Simulation summary

PBEsol run on Ag6Cu in C2/m finished: E_form = 0.04 eV atom⁻¹
HSE06 run on CuAuAl2Se4 in I-4, tetragonal, P = 1 GPa finished: volume change = -1.450 %
PBEsol+DMFT run on C6H8Cl6Cu2N4 in P-1, triclinic, (001) in-plane biaxial strain of -2.4%, no out-of-plane cell relaxation (remark: not the ground state) finished: largest lasting magnetic moment of any d shell in the paramagnetic regime = 0.039 μB, max. d-shell μ_inst = 0.255 μB, m*/m_band = 1.003
MACE-MPA-0 (machine-learned potential) run on Cd7Se3Te4 in R3m, rhombohedral finished: elastic stiffness c44 = 10.46 GPa, isotropic Poisson ratio (VRH) = 0.343, longitudinal sound speed in the polycrystalline material = 3.134 km/s, transverse wave speed c_T in a polycrystalline solid = 1.530 km/s, Debye temperature Θ_D from the average sound velocity = 158.1 K
PBEsol run on BaSc2B2O7 in Cmcm, orthorhombic finished: electron effective mass m* = 0.96 mₑ
HSE06 run on Cs2CdSnTeSe3 in Cm finished: lattice parameter a = 7.306 Å, lattice constant b = 12.90 Å, unit-cell parameter c = 7.171 Å, density ρ = 4.917 g/cc, average nearest-neighbor distance = 2.876 Å
PBEsol run on MgZnLa2Al2 in Immm, orthorhombic finished: density of electronic states g(E) within roughly 0.2 eV on either side of the Fermi level = 0.962 states/eV per atom
SCAN run on Ca3SiN3 in R-3, on the lattice of Sr3SiN3 finished: electron effective mass m* = 0.75 mₑ
rMS-RPBEl run on Sn5Ge10Pb in P3m1, trigonal finished: density of electronic states g(E) within roughly 0.4 eV on either side of the Fermi level = 0.120 states/eV per atom
AM05 run on TaN in P-62m finished: density of electronic states g(E) within roughly 0.2 eV on either side of the Fermi level = 0.097 states/eV per atom
PBEsol run on Mg2GeO4 in C2/m finished: E_form = -2.31 eV atom⁻¹
SCAN run on CsCl-type RuGa, biaxially strained by -1.5% in the (001) plane finished: density of electronic states g(E) within roughly 0.2 eV on either side of the Fermi level = 0.789 states/eV per atom, Fermi velocity averaged over the Fermi surface = 5.338 10⁵ m/s, strain energy = 6.250 meV per atom, avg. in-plane stress (+ = tension) = -5.496 GPa
optB88-vdW run on C10H8Br2Cl2N2Pt in P-1, at 4 GPa finished: volume per atom = 11.0 A^3/atom [measured: C10H8Br2Cl2N2Pt (P-1) at ambient pressure: volume 13.07 Å³/atom (150 K, diffraction)]
PBEsol run on In3BAs2Sb2 in Pmm2, orthorhombic finished: transverse wave speed c_T in a polycrystalline solid = 1.962 km/s, Debye temperature Θ_D from the average sound velocity = 218.5 K
PBEsol run on SrHgS2O8 in R-3, rhombohedral (remark: without LO-TO splitting) finished: highest phonon wavenumber at q = 0 (without LO–TO splitting) = 1113 cm-1
PBEsol run on Co2AgCu in P4mm, tetragonal finished: frequency of the lowest Γ-point optical mode (negative values denote imaginary frequencies) = 106.2 cm-1
OFR2 run on Hf4Ta4MnRu7 in P-43m, cubic finished: density of electronic states g(E) within roughly 0.4 eV on either side of the Fermi level = 0.786 states/eV per atom
MACE-MPA-0 (machine-learned potential) run on AsOF in P41212, tetragonal finished: volume per atom = 15.6 A^3/atom
PET-OMat-S (machine-learned potential) run on PdNi2Al in P4/mmm, tetragonal finished: elastic stiffness c44 = 101.0 GPa, isotropic Poisson ratio (VRH) = 0.336, longitudinal sound speed in the polycrystalline material = 5.667 km/s, transverse wave speed c_T in a polycrystalline solid = 2.819 km/s, Debye temperature Θ_D from the average sound velocity = 405.9 K
r2SCAN+D3(BJ) run on C10H4F3NO2S in P21/c, monoclinic, P = 4 GPa finished: calculated min. direct gap = 2.854 eV
rVV10 run on C4H16Cl4FeN2 in P21/c, at 1 GPa finished: total magnetic moment per atom = 0.15 μ_B/atom
WC run on barium titanate in Amm2, orthorhombic, +3.6% [001]/[010] shear strain (remark: doubtful) finished: directional harmonic mean hole mass ⟨1/m_h*⟩⁻¹ = 1.206 mₑ
BEEF-vdW run on BiSF in P63mc, hexagonal finished: ΔE (vs. Pnma phase) = 23.64 meV per atom
HSE06+BSE run on carbon dioxide in R-3m, rhombohedral, P = 0.5 GPa finished: binding energy of the lowest zero-momentum exciton = 5.091 eV, lowest bright exciton energy = 7.905 eV, photon energy at which the absorption coefficient reaches 10 μm⁻¹ = 7.680 eV, optical reflectivity at a wavelength of 589 nm = 4.420 %, refractive index at 589 nm = 1.532 [measured: CO2 (cubic) at ambient pressure: refractive index 1.4 (at 589 nm, solid CO2)]